First-principles data

DFT (r2SCAN) gives Li3Ca2SbO6 (C2/m) a volume of 11.6 Å³/atom. DFT (r2SCAN) gives Cu2Al2TeS3 (C2) a volume of 20.4 Å³/atom. DFT (r2SCAN) predicts that Sr2Al7Ge (P4mm) has a volume of 22.0 Å³/atom. r²SCAN+rVV10 gives MgIn2Se2S2 (R-3m) a volume of 25.5 Å³/atom. r²SCAN+U predicts that Mn3O2F4 (P4_2/mnm) has a volume of 11.8 Å³/atom. DFT (r2SCAN) gives aluminium arsenide (AlAs) a volume of 22.9 Å³/atom. As measured, AlAs (F-43m) has a volume of 22.67 Å³/atom (diffraction). DFT (r2SCAN) predicts that MgSn2O5 (Cc) has a volume of 11.9 Å³/atom. DFT (PBEsol) predicts that La7Rh3 (P6_3mc) has a volume of 27.8 Å³/atom. r²SCAN+rVV10 gives CaPt3Ge (P4mm) a volume of 18.3 Å³/atom. DFT (r2SCAN) gives Mg4Pt2GaGe (P-6m2) a volume of 17.6 Å³/atom. DFT (r2SCAN) gives La2MgSnO6 (P21/c) a volume of 13.0 Å³/atom. vdW-DF-cx predicts that Ba7LaRh3 (Cm) has a volume of 42.3 Å³/atom. hybrid DFT (HSE06) gives In6Se7 (P2_1/m) a volume of 26.4 Å³/atom. As measured, In6Se7 (P21) has a volume of 25.55 Å³/atom (diffraction). rev-vdW-DF2 gives strontium digermanide (SrGe2) (P-3m1) a volume of 25.4 Å³/atom. In the lab, it shows a volume of 25.11 Å³/atom (diffraction). DFT (r2SCAN) predicts that KInTe2 (I4/mcm) has a volume of 35.2 Å³/atom. Measurements on KInTe2 (I4/mcm) find a volume of 33.78 Å³/atom (296 K, diffraction). optB86b-vdW predicts that BiSb2Te4 (R-3m) has a volume of 32.8 Å³/atom. r²SCAN+rVV10 predicts that Sr2P2Se6 (P2_1/c) has a volume of 26.7 Å³/atom. As measured, it has a volume of 26.68 Å³/atom (diffraction). hybrid DFT (HSE06) predicts that Mg2ZnS3 (Cc) has a volume of 21.8 Å³/atom. DFT (r2SCAN) predicts that molybdenum sesquioxide (Mo2O3) (C2/m) has a volume of 10.9 Å³/atom. DFT (r2SCAN) predicts that Rh2TiSi (I4/mmm) has a volume of 13.6 Å³/atom. DFT (r2SCAN) gives potassium bromate (KBrO3) (R3m) a volume of 16.9 Å³/atom. When it is measured, the volume is 16.95 Å³/atom (diffraction). hybrid DFT (HSE06) predicts that cubic yttrium(III) oxide has a volume of 14.8 Å³/atom. When it is measured, the volume is 14.90 Å³/atom (295 K, diffraction). DFT (r2SCAN) predicts that InGaN2 (Pna2_1) has a volume of 13.3 Å³/atom. r²SCANh gives Ca3Zn3Te2O12 garnet a volume of 12.3 Å³/atom. Measurements on Ca3Zn3Te2O12 (Ia-3d) find a volume of 12.60 Å³/atom (diffraction). DFT (r2SCAN) gives Mn2Fe5Al (R-3m) a volume of 12.6 Å³/atom. DFT (r2SCAN) gives YCrO4F (C2/m) a volume of 14.9 Å³/atom. r²SCAN+D4 predicts that germanium ditelluride (GeTe2) (P-3m1) has a volume of 27.2 Å³/atom. DFT (r2SCAN) predicts that CsCu2TaSe4 (Ama2) has a volume of 28.3 Å³/atom. r²SCAN+rVV10 gives BaPd2As2 (I4/mmm) a volume of 20.9 Å³/atom. r²SCAN+rVV10 gives rock salt lanthanum monotelluride (Fm-3m) a volume of 33.7 Å³/atom. As measured, it has a volume of 33.22 Å³/atom (diffraction). r²SCAN+rVV10 predicts that ZnScGaO4 (P4_122) has a volume of 11.0 Å³/atom. r²SCAN+rVV10 predicts that ZrCu8In3 (R3m) has a volume of 14.4 Å³/atom.